Simulation summary

Within MACE-MPA-0 (machine-learned potential), the potassium lanthanum titanium oxide K2La2Ti3O10 (I4/mmm, no. 139) (+0.8% isotropic strain within the (110) plane) is found to have an energy relative to the unstrained cell of 1.009 meV/atom and a mean in-plane stress, positive in tension of 1.457 GPa.
Within LDA, Fe2IrNi2 (R-3m) (remark: not the ground state) is found to have a magnetic moment of 1.15 μB/atom.
Within PBE, Hf2SnSiO8 (Cmm2) (+0.75% biaxial strain in the (010) plane) is found to have a longest distance from O to its first shell of neighbours of 2.116 Å and a strain normal to the (010) plane of -0.331 %.
Mg3SeTe2 (P-6m2, no. 187) was studied in MACE-MPA-0 (machine-learned potential) (remark: without LO-TO splitting), where its highest zone-center phonon equals 288 cm-1.
Within PET-OMat-S (machine-learned potential), S2MoO9 (Cmmm, no. 65) is found to have a lowest optical phonon at the zone centre (negative if imaginary) of -663.7 cm⁻¹.
Within SevenNet-0 (machine-learned potential), Pb2AsTaO6 (Pmm2) (remark: doubtful: it relaxed to a cell whose proportions differ from the given one's by over 8%) is found to have a volume of 16.3 Å³/atom.
Within PET-OMat-S (machine-learned potential), the scandium indium aluminum nitride Sc3InAl2N6 (C2, no. 5) is found to have a shear modulus (Hill average) of 127.2 GPa, a Young's modulus (Hill average) of 315.1 GPa, a Poisson's ratio (Hill average) of 0.239, a longitudinal speed of sound in a polycrystal of 8.627 km/s, a transverse speed of sound in a polycrystal of 5.055 km/s and an elastic Debye temperature of 755.4 K.
wurtzite SiC (+2.4% axial strain in the [1-100] direction) was studied in PBEsol, where its mean transverse strain equals -0.328 %.
the zirconium tungsten oxide ZrWO5 (I4mm, no. 107) was studied in r2SCAN, where its volume equals 19.6 Å³/atom.
Co (Fm-3m, no. 225) was studied in PET-OMat-S (machine-learned potential), where its volume equals 10.9 Å³/atom. Experimentally, it has a volume of 11.13 Å³/atom (291 K, diffraction).
TiMoIr3Co3 intermetallic (P-4m2, no. 115) (+2% isotropic strain within the (001) plane) was studied in LAK, where its calculated band gap equals 0.00 eV.
Within LDA, ThNi5 (P6/mmm) is found to have a density of states within about 0.2 eV of the Fermi level of 1.187 states/eV per atom, a spin polarisation near the Fermi level of -12.07 % and a largest spin moment on one atom of 0.156 μB.
Within PBEsol, CoPd (R-3m) (+1.5% biaxial strain in the (10-10) plane) is found to have a calculated band gap of 0.00 eV. In experiments on unstrained Pd0.5Co0.5 (alloy), the band gap is 0 eV (metallic, no gap).
Within PET-MAD-S 1.6+D3(BJ) (machine-learned potential), In4PAs2Sb (P3m1, no. 156) (P3m1 atomic arrangement with 10% mixed pairs) is found to have a volume of 28.8 Å³/atom.
Within LDA, Zr2SSe2Te (Cm, no. 8) (remark: doubtful) is found to have a density of states within about 0.2 eV of the Fermi level of 0.138 states/eV per atom.
Ta2Si3C5 (P3m1, no. 156) was studied in PBE, where its formation energy equals -0.05 eV/atom.
MgGeO2 (P4mm, no. 99) was studied in HSE06@PBE, where its calculated band gap equals 2.04 eV.
Rb4PtPd intermetallic (R-3m, no. 166) was studied in PBEsol, where its hole mass (harmonic mean over directions) equals 1.710 m_e, its shear modulus (Hill average) equals 5.97 GPa, its Young's modulus (Hill average) equals 15.53 GPa, its elastic constant C11 equals 20.60 GPa and its elastic constant C12 equals 8.56 GPa.
PdIn (Pm-3m) (-2% uniaxial strain along [110]) was studied in MACE-MPA-0 (machine-learned potential), where its volume equals 17.8 Å³/atom.
the cobalt nickel silicide Co3Ni2Si10 (Immm, no. 71) (-2% isotropic strain within the (100) plane) was studied in PBE, where its energy relative to the unstrained cell equals 11.32 meV/atom and its mean in-plane stress, positive in tension equals -6.965 GPa.
PbMgB4C4 (P2/m, no. 10) was studied in SevenNet-0 (machine-learned potential), where its volume equals 11.6 Å³/atom.
the magnesium hafnium silicide MgHfSi (P63/mmc, no. 194) was studied in PBE, where its lowest optical phonon at the zone centre (negative if imaginary) equals 64.42 cm⁻¹.
Within rev-vdW-DF2, Zr3S2Se4 (P-3m1) is found to have a calculated smallest direct gap of 0.885 eV.
Within MACE-MPA-0+D3(BJ) (machine-learned potential), Ge5SiN8 (R-3m) is found to have a volume of 9.7 Å³/atom.